Calculated properties

[r²SCAN+U] CuCrO2 (P63/mmc): bulk modulus B = 170 GPa [experimental value: CuCrO2 (3-layer polytype, R-3m): bulk modulus 156 GPa (powder, synchrotron XRD in diamond anvil cell)]
[r²SCAN+rVV10] Sc-Mg-Al compound ScMgAl2 (I4/mmm), (112) surface plane: E_vac − E_F = 3.95 eV